DFT results

Sn3Sc6Te11Se in Cm, #8 by rev-vdW-DF2 (remark: doubtful) -> CBM effective mass 1.21 m0
As4SO7 in P-1, #2, at a pressure of 6 GPa by HSE06+D3(BJ) -> calculated minimum direct energy gap 3.649 eV
pyrochlore Sc2Si2O7 in Fd-3m by rigid-ion Morse (force field) -> average volume per atom 10 Å3/atom [experimental value: Sc2Si2O7 (C2/m): volume 11.47 Å³/atom (diffraction)]
AgNaAl2Te4 in I-4 by HSE06 hybrid DFT -> calculated band gap E_g 2.4 eV
rhombohedral BiFeO3 by PBEsol+U -> highest spin magnetic moment among all atomic sites 4.148 μ_B [experimental value: ordered moment 3.8 μB (for Fe, approximate)]
pyrite-type GeN2, under uniaxial strain of -3% in the [111] direction by HSE06 hybrid DFT -> average volume per atom 8 Å3/atom
In2AlN2Sb in P-3m1, #164 by LDA (VWN) -> density of states N(E) averaged over approximately E_F ± 0.2 eV 0.169 states/eV per atom
Ba2CoB2O6 in R-3m by SOGGA -> average volume per atom 12 Å3/atom
COS in R3m, #160, +1% isotropic strain within the (10-10) plane by HSE06+D3 -> cell length c 5.943 Å, D_calc 1.433 g cm⁻³, mean nearest-neighbor separation 1.290 Å, shortest S–X distance (X in the first shell) 1.547 Å, largest S–ligand distance in the first coordination shell 1.547 Å [experimental value: unstrained COS (F0_2, R3m): a = 6.21, c = 5.87 Å (below 135 K)]
Zr3S2Se2Te2 in P3m1 by rev-vdW-DF2 -> calculated band gap E_g 0.0 eV
Pd2AgAuZn in Cmcm by r²SCAN+SOC -> density of states N(E) averaged over approximately E_F ± 0.2 eV 0.273 states/eV per atom
tin sulfide SnS in P-6m2, #187 by PET-OMat-S (machine-learned potential) -> elastic modulus C44 17.77 GPa, Poisson's ratio (Voigt–Reuss–Hill average) 0.404, longitudinal sound speed in the polycrystalline material 3.501 km/s, polycrystalline transverse sound velocity 1.404 km/s, elastic-constant Debye temperature T_D 161.7 K [experimental value: SnS (Pnma): Poisson's ratio 0.251 (polycrystal, 97% dense, ultrasonic longitudinal and transverse speeds), longitudinal speed of sound 3715 m/s (ultrasonic pulse echo), transverse speed of sound 1701 m/s (ultrasonic pulse echo); SnS (orthorhombic, Pnma): Debye temperature 270 K (80 K)]